[DFT-r2SCAN] Sc3B4O (space group R-3m), (0001) surface: work function = 4.1 eV
[r2SCAN+rVV10] POBr (space group #19), (101)-oriented surface: surface energy = 0.1 J/m²
[DFT-r2SCAN] NiBe3Al2 (space group #194): net magnetic moment = 0.0 μB per atom
[revTPSS] IrGe (space group #62): net magnetic moment = 0.0 μB per atom
[DFT-r2SCAN] BaAcC4 (space group #12), wavelength: 633, thickness: 10: redness a* = 40, yellowness b* = 47, chroma C* = 62, share of sunlight that a flat surface absorbs = 47 %, transmittance of daylight through a film 10 nm thick = 96 %, width of the hyperbolic range of photon energy = 0.09 eV
[r2SCAN+rVV10] Cs2HgSnTe4 (space group C2/c): net magnetic moment = 0.0 μB per atom
[DFT-r2SCAN] KZn2ScO4 (space group R-3m): bulk modulus = 123 GPa
[DFT-r2SCAN] Li2CaAg4 (space group I4/mmm): resistivity at 300 K of a square wire 8 nm wide in r2SCAN = 25.2 μΩ cm
[r2SCAN+rVV10] TbCo3B2 (space group #191): volume = 11 Å³ per atom [experiment: volume 11.07 Å³/atom (diffraction)]
[DFT-r2SCAN] UNpTi (space group #187): formation energy = 0.0 eV per atom
[ensemble Monte Carlo (on r2SCAN's valleys corrected by HSE06)] SiAsS (space group #2) (remark: with couplings borrowed from higher states): drift velocity of electrons at 100 kV/cm = 0.61 10⁷ cm/s
[DFT-HSE06] Ba4HfAs4 (space group #218): calculated band gap = 1.7 eV
[DFT-r2SCAN] CaCu3Co4O12 (space group #204), (100)-oriented surface: surface energy = 1.4 J/m²
[DFT-HSE06] InAl4As5 (space group C2221): calculated least direct gap = 2.13 eV
[DFT-r2SCAN] Hf5TaC6 (space group #12): net magnetic moment = 0.0 μB per atom
[r2SCAN+rVV10] CaY3Te4 (space group #221): volume = 29 Å³ per atom
[r2SCAN+rVV10] HgTaSe2 (space group P-6m2): bulk modulus = 38 GPa
[DFT-r2SCAN] Al2SiO5 (space group #141), (001)-oriented surface (remark: may be polar): surface energy = 3.9 J/m²
[DFT-r2SCAN] CdRh2Se4 (space group #227): electronic permittivity by r2SCAN = 14.08
[DFT-PBEsol] HfBeGa2 (space group #123), (212)-oriented surface: surface energy = 1.7 J/m²
[DFT-r2SCAN] TiV3Mn6Fe8Si6 (space group P-3m1): shear modulus = 150 GPa, Young's modulus = 367 GPa
[rev-vdW-DF2] (NO)(SO2)(BF4) (space group P1): net magnetic moment = 0.0 μB per atom
[isotropic Eliashberg theory in r2SCAN] TiVMoB6 (space group #183): superconducting temperature by isotropic Eliashberg theory = 2.7 K
[r2SCAN+rVV10] Fr4SF2 (space group #65): change of the mean refractive index with pressure = 31.73 10⁻³ per GPa, largest stress-optic coefficient = 53.97 per TPa, largest acousto-optic figure of merit for longitudinal sound = 104.95 10⁻¹⁵ s³/kg, largest Brillouin figure n⁷p²/ρv = 734 10⁻⁹ m² s/kg